DFT results

Compound; Space group; Case; lab value; Functional; Remark; Result
CdInAlO₄; Imma, orthorhombic; -1.2% isotropic strain within the (001) plane; -; PET-OMat-S (machine-learned potential); -; volume 12.4 Å^3/atom
Ge₃C; P2/m, monoclinic; -; -; PET-OMat-S (machine-learned potential); -; softest optical mode frequency at q = 0 (negative if unstable) 47.19 cm^-1
LaCuOSe; P4/nmm, tetragonal; -2% strain applied along the [100] axis; unstrained LaCuOSe (P4/nmm): band gap = 2.8 eV (direct); HSE06; -; theoretical Eg (direct) 2.632 eV
B2 MgAu; Pm-3m; at 15 GPa; MgAu (Pm-3m) at ambient pressure: volume = 17.48 Å³/atom (diffraction); PBEsol; -; volume 15.3 Å^3/atom
Ta₂WCrP₄; P3m1, trigonal; -; -; SevenNet-l3i5 (machine-learned potential); -; second-order elastic constant C44 147.2 GPa
CdHgBe₂S₄; P3m1, trigonal; +0.75% strain applied along the [0001] axis; -; PBEsol; -; volume 19.2 Å^3/atom
BiSbSe₃; -; nanosheet, +1.2% equibiaxial in-plane strain; -; LDA; -; "strain-induced change in total energy 2.362 meV atom⁻¹; mean in-plane 2D stress (positive = tensile) 1.070 N/m"
PbSiAs₂; R3m, rhombohedral; -; -; PBE; -; "density of states within about 0.2 eV of the Fermi energy 0.500 states/eV per atom; mean carrier speed at the Fermi energy 6.254 10⁵ m/s"
reidite (ZrSiO4); I41/a; -; a = 4.712 Å (scheelite), density = 5.16 g/cm³ (reidite, scheelite type); PBE; -; "a 4.772 Å; c lattice constant 10.62 Å; density 5.035 g cm⁻³; nearest-neighbor distance averaged over all atoms 1.748 Å; minimum first-shell coordination distance d_min of O 1.666 Å; longest center-to-vertex distance in the O coordination polyhedron 1.666 Å"
RbKSn₂O₃; R3̄m, rhombohedral; -0.5% isotropic strain within the (0001) plane; -; PBEsol; -; volume 21.8 Å^3/atom
full-Heusler Co₂FeAl; -; +1% strain applied along the [001] axis; -; EAM (force field); -; volume 12.2 Å^3/atom
NaK₃H₄; Pmmm, orthorhombic; -; -; LDA; -; volume 18.8 Å^3/atom
W₄N₃; I4/mmm, tetragonal; at p = 8 GPa; -; PBE; -; density of states within about 0.2 eV of the Fermi energy 0.690 states/eV per atom
SnHfSiO₆; P1, triclinic; keeping the GeHfSiO₆ lattice; -; PBE0@PBE; -; theoretical band gap Eg 5.95 eV
VS; Fm3̄m, cubic; -; -; PBEsol; not the ground state; magnetic moment 0.79 Bohr magnetons per atom
Bi2As2SeTe2S3; -; sheet; -; RPBE; doubtful; electron affinity 4.83 eV
Au4In7Sb; Amm2; +1.5% uniaxial strain along [010]; -; PBEsol; -; "longest center-to-vertex distance in the Sb coordination polyhedron 2.870 Å; avg. transverse strain εT -0.517 %"
Ga₂SbF; R3̄m, rhombohedral; -; -; PET-MAD-S 1.6 (machine-learned potential); -; formation energy from the elements -0.58 eV/atom
As₂Br₂ClI₃; -; nanosheet; -; PBE; doubtful; ionization energy 6.45 eV
InGaN₂; P4̄m2, tetragonal; -; In0.5Ga0.5N (alloy, wurtzite, P63mc): band gap = 1.75 eV (film, 295 K, optical absorption); PBEsol; -; theoretical band gap Eg 0.28 eV
Eu2MgSi2O7; P-421m; -; saturation moment per atom = 1.1 μB (powder, M(H) up to 9 T at 1.8 K); PBE+U; -; magnetic moment 1.17 Bohr magnetons per atom
PtS; P4₂/mmc, tetragonal; -1% isotropic strain within the (001) plane; unstrained PtS (P42/mmc): volume = 18.36 Å³/atom (diffraction); SevenNet-0 (machine-learned potential); -; volume 18.9 Å^3/atom
CrCTe; Pmn2₁, orthorhombic; +2% isotropic strain within the (010) plane; -; LDA; -; magnetic moment 0.72 Bohr magnetons per atom
V₄GaAlB₄; Cmmm, orthorhombic; -; -; PBEsol; -; formation energy from the elements -0.60 eV/atom